Computed values

Formula; Space group; System; experiment; Method; Remark; Result
PbPd5P; P4/mmm, no. 123; -; -; r2SCAN; -; V/N 16 Å^3/atom
AlB2N3; P-62m; -; -; HSE06+D3; -; "theoretical smallest valence-to-conduction band separation at the same k-point 4.00 eV; density 2.15 g/cm^3; energy relative to the most stable decomposition products 395 meV per atom"
rock-salt calcium monoselenide; -; -; -; r2SCAN; -; total magnetic moment per atom 0.0 μB/atom
Ni2CaB2(001) surface; I4/mmm, no. 139; no spin; -; r2SCAN; -; work function Φ 2.2 eV
Cu/Ir(111) at 250 °C and 2 Pa; -; -; -; VASP (RPBE); counted from water less hydrogen; energy of adsorbed oxygen 0.66 eV
TlBiO8N2; P-1, no. 2; -; -; r2SCAN+rVV10; -; heat of formation -0.7 eV per atom
UTaO5F; P21/m; -; -; r2SCAN+rVV10; -; V/N 15 Å^3/atom
Ag5CuPd2; P4/mmm, no. 123; -; -; r2SCAN; -; total magnetic moment per atom 0.0 μB/atom
InP, doped with 10^18.3 cm⁻³ Mg, grown at 1000 °C with anion share 0.6; -; -; -; HSE (33% exact exchange) with charged-cell correction; -; EA − EV 0.0331 eV
ThBiI7; C2/m, no. 12; Pb incorporated on the Bi sublattice (PbBi); -; the study of a defect (r2SCAN+rVV10, against HSE06's band edges, with one trapped carrier's self-interaction removed); -; "energy of formation of the defect with the Fermi energy at the gap centre, in the growth limit that favours it 0.32 eV; hν_max of the emission band 1.32 eV; defect capture barrier Eb (classical) 0.48 eV"
SrAl2S4 (strontium thioaluminate); Cccm, no. 66; -; -; r2SCAN+U, at the excited state's structure; -; Eu²⁺ 5d electron binding energy relative to the conduction band edge 0.97 eV
Ni2MoP3(0001) surface; P-3m1, no. 164; -; -; RPBE; -; "adsorption energy of atomic carbon at the GGA-RPBE level 2.75 eV; adsorption energy of atomic oxygen at the GGA-RPBE level 0.03 eV; carbon adsorption energy minus oxygen adsorption energy calculated with the RPBE functional 2.72 eV"
SnS:Na (N_Na = 10^16 cm⁻³, T_growth = 320 °C, anion share = 1); -; -; -; our DFT code (r2SCAN); an upper limit; log10 of the compensating charge density in e/cm³ 12
ThBrF3; Pnma, no. 62; -; -; DD-r2SCANH with spin-orbit coupling; -; theoretical bandgap 6.5 eV
Ba5Cl2F8; R3m, no. 160; compare: mixture; -; BEEF-vdW against the same mixture; -; BEEF-vdW energy relative to the mixture of competing phases 77 meV per atom
scheelite-type sodium bismuth double tungstate; I-4, no. 82; -; NaBiW2O8 (alloy, I41/a): band gap 3.5 eV (300 K, optical transmission); HSE06; -; theoretical smallest valence-to-conduction band separation at the same k-point 4.70 eV
GaSb doped to 10^19.9 cm⁻³ with germanium, grown at 575 °C in 10^−3 bar of hydrogen with the anion chemical potential a fraction 0 of the way from the anion-poor to the anion-rich limit, and subsequently annealed at 350 °C; -; -; -; VASP (PBEsol with hybrid band edges); -; "common logarithm of the number of holes per cubic centimeter 19.89; EA − EV 0.0104 eV; log10 of the compensating charge density in e/cm³ 17.91; supersaturation expressed as a chemical potential difference -0.177 eV"
scheelite-type lithium scandium tetrafluoride; -; -; -; r2SCAN; -; "modulus of rigidity 34 GPa; E 92 GPa"
Ag4Dy3Ge4; Immm, no. 71; -; -; r2SCAN; 4f moments left out; total magnetic moment per atom 0.0 μB/atom
TiLi4S4; I222, no. 23; against: water; -; DD-RSH-CAM; -; theoretical Eg (DD-RSH-CAM) 3.14 eV
NV defect (q = −1) in (+2, +2, +2)%-strained diamond with a single Ge in a side position; -; -; -; r2SCAN with broken-symmetry determinants; -; energy of the singlet state above the triplet 0.17 eV
Rb2CdCl4 (rubidium tetrachlorocadmate); I4/mmm, no. 139; -; -; DD-r2SCANH with spin-orbit coupling; -; DD-r²SCANH Eg(min. direct) − Eg(fundamental) 0.47 eV
CdAl2Se4; I-42m; (103) surface; -; r2SCAN+rVV10; -; "VBM depth below vacuum (semi-local functional) 6.48 eV; electron affinity (semilocal DFT) 4.06 eV"
post-perovskite PtCaO3; -; ion: Ca, by: vacancy, directions: 1; -; r2SCAN (on a learned potential's structures, which DFT didn't relax again where its forces were small, with any size correction from that potential's own relaxations); -; activation energy for calcium vacancy hopping 1.49 eV
Ba2(BH4)P; P63mc; -; -; r2SCAN; -; total magnetic moment per atom 0.0 μB/atom
Ba2HIO6; Cm, no. 8; -; -; r2SCAN; -; V/N 15 Å^3/atom
BeTe (beryllium telluride); F-43m, no. 216; -; -; DD-r2SCANH with spin-orbit coupling; -; DD-r²SCANH Eg(min. direct) − Eg(fundamental) 1.75 eV
ErNiC2; Amm2; -; -; r2SCAN; -; V/N 12 Å^3/atom
IrThGe3; I4mm, no. 107; -; -; r2SCAN+rVV10; -; total magnetic moment per atom 0.0 μB/atom
chalcopyrite silver aluminium diselenide; -; -; -; r2SCAN+rVV10; -; total magnetic moment per atom 0.0 μB/atom
BiLiO2; P4/nmm, no. 129; -; -; HSE06; -; theoretical smallest valence-to-conduction band separation at the same k-point 1.67 eV
ZnTe:As (N_As = 10^17 cm⁻³, T_growth = 1000 °C, anion share = 0.2); -; -; -; our DFT code (r2SCAN); -; "common logarithm of the number of holes per cubic centimeter 18.08; log10 of the compensating charge density in e/cm³ 12.93; supersaturation expressed as a chemical potential difference -1.51 eV"